DFT results

We ran M06-SX on ZnBr2 (P42/nmc) and found that its theoretical widest gap near the Fermi level is 4.542 eV and its theoretical gap between filled and empty levels is 4.542 eV.
When Ga2Al3As4Sb (Imm2) is calculated with DFT-HSE06, the theoretical widest gap near the Fermi level is 1.508 eV and the theoretical gap between filled and empty levels is 1.508 eV.
We ran GW (G0W0@r²SCAN) on substitutional Co on the Bi site in SrBi2O6 (P-31m) (site fraction 1/6) and found that its theoretical widest gap near the Fermi level is 1.578 eV and its theoretical gap between filled and empty levels is 1.578 eV. In the lab, undoped SrBi2O6 (P-31m) shows an optical gap of 1.93 eV (diffuse reflectance).
We ran DFT-HSE06 on a neutral O vacancy (3-fold site) in BaVS2O8 (R-3) (36-atom supercell) and found that its theoretical widest gap near the Fermi level is 4.008 eV, its theoretical gap between filled and empty levels is 4.008 eV, its net spin moment of the cell is 9 μB and its largest spin moment on one atom is 2.462 μB.
When MgZn2O3 (Amm2) is calculated with optB88-vdW, the theoretical widest gap near the Fermi level is 1.383 eV and the theoretical gap between filled and empty levels is 1.383 eV. In experiments on MgZn2O3 (alloy, P63mc), the band gap is 3.99 eV (film, optical transmission).
When a neutral Sc-on-Al antisite (site 2 of 2) in YScAl2N4 (P2/m) (32-atom cell) is calculated with DFT-HSE06, the theoretical widest gap near the Fermi level is 1.565 eV and the theoretical gap between filled and empty levels is 1.565 eV.
When Cs2PdTe2 (Pbam) is calculated with LAK, the theoretical widest gap near the Fermi level is 1.351 eV and the theoretical gap between filled and empty levels is 1.351 eV.
When Y substituting for Sn in 2H-SnS2 (P-3m1) (1 in 9) is calculated with HSE06+D3(BJ), the theoretical widest gap near the Fermi level is 1.990 eV and the theoretical gap between filled and empty levels is 0.000 eV. When undoped SnS2 (P-3m1) is measured, the band gap is 2.17 eV.
When AgZn3GaS5 (P1) is calculated with DFT-PBEsol, the theoretical widest gap near the Fermi level is 1.581 eV and the theoretical gap between filled and empty levels is 1.581 eV.
We ran HISS+SOC on a neutral interstitial Kr atom in AgHg2InS4 (I-42m) (32-atom supercell) and found that its theoretical widest gap near the Fermi level is 1.422 eV and its theoretical gap between filled and empty levels is 1.422 eV.
When Ge4SSe3 (Pm) is calculated with HSEsol, the theoretical widest gap near the Fermi level is 1.402 eV and the theoretical gap between filled and empty levels is 1.402 eV. In the lab, GeS0.25Se0.75 (alloy, Pnma) shows a band gap of 1.27 eV (nanostructure, diffuse reflectance).
When substitutional Sn on the In site (site 6 of 7) in In7P4As2Sb (Imm2) (site fraction 1/14) is calculated with DFT-HSE06, the theoretical widest gap near the Fermi level is 0.331 eV and the theoretical gap between filled and empty levels is 0.000 eV.
When Zn substituting for In (site 2 of 2) in In7AlAs8 (I-4m2) (1 in 14) is calculated with DFT-HSE06, the theoretical widest gap near the Fermi level is 0.684 eV and the theoretical gap between filled and empty levels is 0.000 eV.
When substitutional S on the O site (site 4 of 4) in BaH2I2O7 (C2/c) (site fraction 1/14) is calculated with DFT-HSE06, the theoretical widest gap near the Fermi level is 4.189 eV and the theoretical gap between filled and empty levels is 4.189 eV.
When GaAl2P2Sb (I-4m2) is calculated with DFT-PBEsol, the theoretical widest gap near the Fermi level is 0.926 eV and the theoretical gap between filled and empty levels is 0.926 eV.
We ran DFT-HSE06 on substitutional Fe on the Al site in delafossite CuAlO2 (R-3m) (site fraction 1/16) (remark: doubtful: the run may have ended in a false, metastable or unconverged electronic or spin state) and found that its theoretical widest gap near the Fermi level is 2.460 eV, its theoretical gap between filled and empty levels is 2.460 eV, its net spin moment of the cell is 1 μB and its largest spin moment on one atom is 1.060 μB.